DFT results

According to HSE06 hybrid DFT, defect chalcopyrite cadmium indium telluride has a calculated Eg^dir of 1.67 eV. When it is measured, the smallest direct gap is 1.25 eV.

At the a learned potential, quasi-harmonic to first order, on a structure that the potential relaxed and DFT didn't level, B20 GaPd shows a linear thermal expansion coefficient αc at 300 K calculated with a machine learning interatomic potential of 12.9 ppm/°C.

At the PET-OMAD, harmonic (on a structure that the potential relaxed and DFT didn't) level, AsPd3Sr (#99) shows a wavenumber of the lowest-lying q = 0 optical phonon computed with an ML potential (negative for an unstable mode) of 84 cm⁻¹, an ω_max(Γ) (MLIP, no LO-TO splitting) of 262 cm⁻¹, a MLIP-predicted frequency of the softest cell-doubling mode (negative for an unstable mode) of 32 cm⁻¹, a MLIP minimum phonon frequency ω_min (negative if imaginary, otherwise 0) of 0 cm⁻¹, an upper limit of the phonon spectrum predicted by an ML potential of 286 cm⁻¹ and a ⟨ωph⟩ (ML potential) of 130 cm⁻¹.

According to r2SCAN+rVV10, Cl5Rb (#8) has a frequency of the lowest Γ-point optical mode of 42 cm⁻¹ and a wavenumber of the highest vibrational mode at the Brillouin zone center with TO–LO splitting of 459 cm⁻¹.

At the r2SCAN meta-GGA level, Li2Se3Sn (#9) shows a net magnetization of 0.00 μB per atom.

According to r2SCAN meta-GGA, β1-trinickel silicide has a r2SCAN resistivity of a square wire of width 8 nm at 300 K of 61.6 uOhm cm.

According to HSE06 hybrid DFT, CdS2Zn (#115) has a calculated band gap of 2.54 eV.

At the r2SCAN meta-GGA level, IBr (Cmcm) shows a main component Vzz of the iodine EFG tensor of 168.06 10²¹ V/m², an iodine quadrupole asymmetry parameter of 0.10 and a frequency of the upper ¹²⁷I NQR line of 837.0 MHz.

According to r2SCAN+rVV10, from the Fermi surface, Ti2Mo3Si3 (P1) has an average plasma frequency of 1.89 eV.

At the r2SCAN meta-GGA level, CsLi3Rb2Sb2 (#166) shows a calculated band gap of 1.54 eV.

According to r2SCAN, of the electrons alone, at long wavelengths, O7PVZr (#147) has a refractive index of 1.772 and a birefringence Δn of 0.002.

At the r2SCAN meta-GGA level, BrIn3O (#160) shows a net magnetization of 0.00 μB per atom.

According to HSE06, of the electrons alone, at long wavelengths, wolframite-type magnesium molybdate (#13) has a birefringence Δn of 0.220 and a refractive index of 2.043. Experiment gives MgMoO4 (C2/m) a refractive index of 1.83 (powder, at 589 nm, middle principal value, grain immersion in white light).

According to HSE06 hybrid DFT, BBa4H2N3 (#166) has a calculated Eg^dir of 2.24 eV, a density of 4.37 g/cm^3 and an E_hull (compound itself excluded from the hull) of 35 meV atom⁻¹.

At the r2SCAN meta-GGA level, lead magnesium niobate (Pb3MgNb2O9) (#12) (remark: without LO-TO splitting) shows a top zone-centre optical mode of 818 cm⁻¹.

At the r2SCAN meta-GGA level, AcInSb2 (#63) shows a V/N of 33.6 Å³ per atom.

At the r2SCAN+rVV10 level, Br4Ga2I3K (#8) shows a net magnetization of 0.00 μB per atom.

At the r2SCAN meta-GGA level, B2BaH2O4 (#12) shows a V/N of 12.3 Å³ per atom.

According to r2SCAN+rVV10, PbZnTe2 (P3m1) has a calculated band gap of 1.06 eV.

At the r2SCAN+rVV10, averaged at 300 K level, β-NaFeO2-type magnesium tin nitride shows a mean hole effective mass mh* of 1.10 m₀.

According to r2SCAN meta-GGA, Ru2SnTa (#139) has a density of 12.97 g/cm^3, an E_hull (compound itself excluded from the hull) of 26 meV atom⁻¹, an E_coh of 6.27 eV atom⁻¹ and a DOS at the Fermi level of 0.37 per eV per atom.

According to r2SCAN meta-GGA, F12Mg4Na3Rb (#204) has a net magnetization of 0.00 μB per atom.

At the r2SCAN meta-GGA level, Na2ZnSe2 (I-42d) shows a density of 3.90 g/cm^3, an E_hull (compound itself excluded from the hull) of 12 meV atom⁻¹ and an E_coh of 2.84 eV atom⁻¹.

At the r2SCAN+rVV10 level, monoclinic gallium telluride (#12) shows a net magnetization of 0.00 μB per atom.

At the r2SCAN with spin-orbit coupling level, Ba2PtBi2 (Imm2) shows a mean spin-splitting energy ⟨ΔE⟩ at EF (r²SCAN) of 152 meV.

At the HSE06 hybrid DFT level, ZnIr2Te4 (Fd-3m) shows a calculated band gap of 1.04 eV.

At the r2SCAN meta-GGA level, MgPt(BO3)2 (R-3) shows a ΔHf of -2.13 eV atom⁻¹.

At the r2SCAN meta-GGA level, N3Nb2 (#71) shows a solar absorptance αs (flat surface) of 59 % and a T_vis (daylight, 200 nm thick film) of 2 %.

At the PBEsol, fully quasi-harmonic level, LiPrHoAl (F-43m) shows an average linear CTE at 300 K from full quasi-harmonic PBEsol calculations of 11.9 ppm/°C.

According to r2SCAN meta-GGA, Zr5Sn3Si (P63/mcm) has a net magnetization of 0.00 μB per atom.

At the r2SCAN meta-GGA level, NdReOsB2 (F222) shows a ΔHf of -0.35 eV atom⁻¹.

At the HSE06 hybrid DFT level, Na2RuONBr5 (Pnma) shows a calculated Eg^dir of 3.14 eV.